When CsRbAl2BrCl5 [Imm2] is calculated with r2SCAN, the theoretical smallest direct gap is 2.347 eV. We ran GW (G0W0 from PBE) on tetragonal lead titanate [P4mm] (+1.5% biaxial strain in the (001) plane) and found that its theoretical smallest direct gap is 3.412 eV. When lead sulfide (PbS) [Fm3̄m] (on the lattice of PbSe) is calculated with GW (G0W0 from PBE), the theoretical smallest direct gap is 0.956 eV. Experimentally, unstrained PbS (rocksalt, Fm-3m) has a smallest direct gap of 0.41 eV (300 K, direct). When ordered W₀.₅Mo₀.₅SeTe [P3m1] is calculated with GW (G0W0 from PBE) (remark: doubtful), the theoretical smallest direct gap is 1.617 eV. When lead metastannate (PbSnO₃) [R32] is calculated with PBEsol, the theoretical smallest direct gap is 1.373 eV. In the lab, PbSnO3 (Fd-3m) shows a band gap of 2.8 eV (powder, UV-vis diffuse reflectance). We ran LDA on cadmium metastannate (CdSnO₃) [C2/m] (+2% biaxial strain in the (001) plane) and found that its theoretical smallest direct gap is 0.428 eV. Experimentally, unstrained CdSnO3 (Pnma) has an optical gap of 3.0 eV (at an unstated temperature). When AlBN₂ [P3m1] (+1.5% biaxial strain in the (0001) plane) is calculated with GW (G0W0 from LDA), the theoretical smallest direct gap is 6.487 eV. When InB5N6 [Cm] is calculated with PBE, the theoretical smallest direct gap is 0.745 eV. We ran GW (G0W0 from PBE) on ordered KCl₀.₅Br₀.₅ [R3̄m] and found that its theoretical smallest direct gap is 7.185 eV. We ran GW (G0W0 from PBE) on GeSi2 [C2/m] (+3% uniaxial strain along [100]) and found that its theoretical smallest direct gap is 0.738 eV. We ran HSE06 on ordered Mg₀.₅Zn₀.₅Se₀.₅Te₀.₅ [Pmm2] and found that its theoretical smallest direct gap is 2.230 eV. We ran GW (G0W0 from LDA) on cubic perovskite strontium zirconate and found that its theoretical smallest direct gap is 5.521 eV.